Calculated properties

Within HSE06, ZnInAlSeTe3 (No. 1) is found to have a volume of 31 Å^3/atom. Sc4GaAlN6 (No. 38) was studied in TM, where its volume equals 11 Å^3/atom. Within r²SCAN, Cd5MgS4TeSe (Pm) is found to have a volume of 27 Å^3/atom. Within r2SCAN+SOC, SrAgIn2Ge (I4mm) is found to have a volume of 25 Å^3/atom. Measurements on SrIn2O4 (Pnma) find a volume of 13.10 Å³/atom (diffraction). SrIn2O4 (No. 11) was studied in MACE-MPA-0 (machine-learned potential), where its volume equals 15 Å^3/atom. Within PBEsol, CsTlBa2Br6 (No. 146) is found to have a volume of 43 Å^3/atom. AuAgIn (No. 129) was studied in PBEsol, where its volume equals 19 Å^3/atom. Ca2MgSbAs (No. 36) was studied in PBEsol, where its volume equals 26 Å^3/atom. Within SOGGA, Ta3AgAu (No. 107) is found to have a volume of 17 Å^3/atom. Ag2Al2SeS3 (C2) was studied in r²SCAN, where its volume equals 22 Å^3/atom. La4Pd3O8 (No. 139) was studied in MACE-MPA-0 (machine-learned potential), where its volume equals 15 Å^3/atom. Within rSCAN, NiTiAl2 (P3m1) is found to have a volume of 14 Å^3/atom. Hf2InC (No. 160) was studied in LDA, where its volume equals 17 Å^3/atom. Experimentally, unstrained BeO (P63mc) has a volume of 6.90 Å³/atom (diffraction). Within PET-MAD-S 1.6+D3(BJ) (machine-learned potential), bromellite (BeO) ((11-20) plane strained biaxially by -0.75%) is found to have a volume of 7 Å^3/atom. Within OFR2, SrHfPt2 (P4/mmm) is found to have a volume of 21 Å^3/atom. In the lab, GaPO4 (P3121) shows a volume of 12.60 Å³/atom (173 K, diffraction). CrVO4-type GaPO4 was studied in SOGGA11, where its volume equals 11 Å^3/atom. Within MACE-MPA-0 (machine-learned potential), Ba2GeO4 (No. 139) is found to have a volume of 15 Å^3/atom. Mg2SiGePSb3 (No. 1) was studied in PBEsol, where its volume equals 28 Å^3/atom. CdMgSSe (No. 31) was studied in r²SCAN, where its volume equals 26 Å^3/atom. Within PBEsol+D3(BJ), LiHgBr3 (No. 12) ((001) plane strained biaxially by -0.5%) is found to have a volume of 26 Å^3/atom. Within r²SCAN, GdCuMnGe2 (No. 119) ((100) plane strained biaxially by -3.6%) is found to have a volume of 17 Å^3/atom. Within HSE06+D3(BJ), Au4Se4BrCl3 (No. 1) is found to have a volume of 26 Å^3/atom. NaLi2MoF6 (No. 148) was studied in PBEsol, where its volume equals 12 Å^3/atom. Al3PAs2 (No. 36) was studied in r2SCAN+SOC, where its volume equals 22 Å^3/atom.